## GaTiZr2 (space group P4/mmm, tetragonal)
HSE results
calculated band gap: 0.00 eV

## MgPbSSe (space group P1, triclinic)
PET-MAD-S 1.6 (machine-learned potential) results
volume: 26.6 Å³/atom

## AsAuLa (space group P3m1, trigonal)
vdW-DF-C09 results
volume: 23.6 Å³/atom

## CdMg2O4Zn (space group R-3m, rhombohedral)
r2SCANh results
calculated smallest direct gap: 3.260 eV

## Ba3Pd3Zn3CdSi2 (space group Cm)
MACE-MPA-0 (machine-learned potential) results
bulk modulus: 41 GPa

## O4SbSc (space group Cmmm, orthorhombic)
HSEsol results
calculated band gap: 3.27 eV

## Hg2O2PbS2Sr (space group P3m1, trigonal)
r2SCAN+rVV10 results
energy of formation: -1.14 eV/atom

## As2BGa2Sb (space group P3m1, trigonal)
SCAN results
mean electron mass: 0.19 m_e

## Ni2Si2Ta (space group I4/mmm, tetragonal), on the lattice of HfNi2Si2
GGA-PBEsol results
resistivity times mean free path, ρλ (along c): 14.64 10⁻¹⁶ Ω m²

## BrH3S (space group R3m, rhombohedral), +3% uniaxial strain along [1-100], other dimensions held
BEEF-vdW results
remark: doubtful: it relaxed to a cell whose proportions differ from the given one's by over 8%
calculated band gap: 4.40 eV

## Sc4Mo4Sn3Ge (space group I4mm), on the lattice of Sc4Nb4Sn3Ge
PET-OMat-S (machine-learned potential) results
remark: without LO-TO splitting
top optical phonon: 225 cm-1

## GaB2P2Sb (space group P3m1)
HISS results
mean electron mass: 0.30 m_e

## scheelite-type strontium molybdate (space group I4_1/a, tetragonal), +1.5% biaxial strain in the (100) plane
r2SCAN+rVV10 results
calculated band gap: 4.12 eV

## gamma′-trinickel aluminide (space group Pm-3m, cubic), +2% uniaxial strain along [001], other dimensions held
vdW-DF2 results
lowest optical phonon at the zone centre (negative if imaginary): 161.5 cm⁻¹

## BaSi2 (space group P4332), -2% biaxial strain in the (111) plane
DFT-LDA results
volume: 23.3 Å³/atom
measured: unstrained BaSi2 (P-3m1): volume = 25.20 Å³/atom (diffraction)

## tetragonal platinum monosulfide
GGA-PBEsol results
volume: 18.3 Å³/atom
measured: volume = 18.36 Å³/atom (diffraction)

## Na2LaBiTeS3 (space group Pm), +0.5% uniaxial strain along [001]
GGA-PBEsol results
energy relative to the unstrained cell: 0.110 meV/atom
uniaxial stress, positive in tension: 0.269 GPa

## ZrAl2Ga (space group P4/mmm), on the lattice of ZrZn2Ga
GGA-PBEsol results
resistivity times mean free path, ρλ (in the basal plane): 9.740 10⁻¹⁶ Ω m²
resistivity times mean free path, ρλ (along c): 8.196 10⁻¹⁶ Ω m²

## Ag3CaSi2 (space group Cmmm, orthorhombic)
HSEsol+SOC results
density of states within about 0.2 eV of the Fermi level: 0.246 states/eV per atom

## As3SY4 (space group Cmmm, orthorhombic)
r2SCAN+rVV10 results
density of states within about 0.4 eV of the Fermi level: 0.213 states/eV per atom

## BeHg4Se5 (space group I-4, tetragonal), +2% biaxial strain in the (001) plane
HSE results
calculated band gap: 0.50 eV

## InS3Si (space group P-31m, trigonal), +1% biaxial strain in the (0001) plane, other dimensions held
rVV10 results
remark: without LO-TO splitting
top optical phonon: 549 cm-1

## cubic titanium(IV) sulfide, -2.25% biaxial strain in the (110) plane
r²SCAN results
remark: without LO-TO splitting
top optical phonon: 395 cm-1

## LiO8 (space group P-1, triclinic)
rVV10 results
volume: 10.3 Å³/atom

## HfSSe5Zr2 (space group Cm, monoclinic)
rVV10 results
hole mass (harmonic mean over directions): 0.457 m_e
shear modulus (Hill average): 22.77 GPa
Young's modulus (Hill average): 56.34 GPa
highest zone-centre vibration of the computed cell: 279.9 cm⁻¹
energy of mixing from Zr3SSe5 and Hf3SSe5 in the P31m structure: 0.314 meV/atom
Poisson's ratio (Hill average): 0.237

## BiScZr (space group I4/mmm, tetragonal)
PET-OMAD-S (machine-learned potential) results
shear modulus (Hill average): 35.49 GPa
Young's modulus (Hill average): 92.51 GPa
elastic constant C11: 108.7 GPa
elastic constant C12: 68.95 GPa
elastic constant C13: 49.70 GPa
elastic constant C33: 153.7 GPa

## HgI3SbZn2 (space group Pm, monoclinic)
PET-OMAD-S (machine-learned potential) results
remark: without LO-TO splitting
top optical phonon: 221 cm-1

## Pt3Ru3W2 (space group P-6m2, hexagonal)
r²SCAN results
density: 17.91 g/cm³
mean distance to the nearest neighbour: 2.713 Å
lattice constant a: 5.536 Å
lattice constant c: 4.388 Å
mean distance from the Pt site to its 12 nearest neighbours: 2.742 Å

## CuMgP (space group F-43m, cubic)
r²SCAN results
hole mass (harmonic mean over directions): 0.277 m_e

## hexagonal close-packed nickel
HSE results
remark: doubtful: the run may have ended in a false, metastable or unconverged electronic or spin state
volume: 11.8 Å³/atom
measured: Ni (Fm-3m): volume = 10.94 Å³/atom (293 K, diffraction)

## HfFeIrIn (space group F-43m)
HSE results
energy of formation: -0.34 eV/atom

## TiMo2Ru (space group Immm)
r2SCAN+rVV10 results
energy of formation: -0.24 eV/atom